1. Pb2AlNbO6 (space group P4/mmm): PW91 computed smallest direct gap 0.803 eV
2. InGaAlP3 (space group P3m1): HSEsol computed smallest direct gap 1.950 eV
3. phenacite-type Ge3N4, (0001)-plane biaxial strain: +2%: PBE0@PBE computed smallest direct gap 3.481 eV
4. WMo3Se2Te6 (space group Pm), -0.5% biaxial strain in the (001) plane: HSE06@PBE computed smallest direct gap 1.261 eV
5. ordered GaP0.5As0.5 (space group P3m1): LDA computed smallest direct gap 0.629 eV [experiment: GaP0.5As0.5 (alloy, F-43m): smallest direct gap = 2.04 eV (polycrystal, 1e+17 carriers per cm³, 300 K, electroreflectance)]
6. SiO2 (space group P2_12_12_1): PBEsol+D3 computed smallest direct gap 6.065 eV [experiment: SiO2 (P42/mnm): optical gap = 8.75 eV (single crystal, 290 K, optical absorption threshold)]
7. GaYN2 (space group Pmc21): HSEsol computed smallest direct gap 2.314 eV
8. hexagonal diamond Si (space group P63/mmc): B3PW91 computed smallest direct gap 2.192 eV [experiment: Si (phase not stated): smallest direct gap = 3.4 eV (4.2 K, at the Γ point)]
9. Ca3PH3 (space group Pm-3m), fixed Ca3PF3 cell: HSE06@PBE computed smallest direct gap 3.909 eV
10. sphalerite (ZnS): GW (G₀W₀@PBE) computed smallest direct gap 3.104 eV [experiment: band gap = 3.6 eV (sphalerite, at Γ)]
11. ScLaBiAlO6 (space group R3): r2SCAN0 computed smallest direct gap 4.801 eV
12. Cd4SiS6 (space group Cc): HSE06@PBE computed smallest direct gap 2.519 eV [experiment: band gap = 2.75 eV (monoclinic)]
13. W4SeTe7 (space group P3m1): LDA computed smallest direct gap 0.702 eV
14. HfZrGe2O8 (space group P422), (001)-plane biaxial strain: -1.2%: HSE06@PBE computed smallest direct gap 5.835 eV
15. defect stannite ZnIn2Se4: PBE computed smallest direct gap 0.828 eV [experiment: ZnIn2Se4 (I-42m): band gap = 1.82 eV (film, 293 K, optical absorption)]
16. MgO (space group Pm-3n), -3% biaxial strain in the (001) plane: LAK computed smallest direct gap 3.095 eV [experiment: unstrained MgO (Fm-3m): band gap = 7.8 eV (direct)]
17. CuAlSiSe4 (space group I-4), (001)-plane biaxial strain: +3%: B3LYP computed smallest direct gap 2.986 eV
18. Sr2HfSnO6 (space group P4/m): LDA computed smallest direct gap 3.807 eV
19. Ca3SiO (space group Imma): mBJ computed smallest direct gap 0.470 eV [experiment: band gap = 0.87 eV (powder, diffuse reflectance)]
20. B-type Sc2O3 (space group C2/m): HSE06 computed smallest direct gap 5.546 eV [experiment: Sc2O3 (Ia-3): band gap = 6.0 eV (approximate)]
21. Na2SeCl3I3 (space group R3m), at p = 2 GPa: PBE computed smallest direct gap 0.848 eV
22. ordered Cd0.75Hg0.25Te (space group R3m): r2SCAN0 computed smallest direct gap 1.706 eV [experiment: Cd0.75Hg0.25Te (alloy, F-43m): optical gap = 1.03 eV (film, electrodeposited, annealed at 300 C, optical absorption)]
23. CaSe2 (space group I4/mmm), +3% uniaxial strain along [001]: GW (G₀W₀@PBE) computed smallest direct gap 1.340 eV
24. epsilon-VPO5 (space group Cc): HSE03 computed smallest direct gap 3.005 eV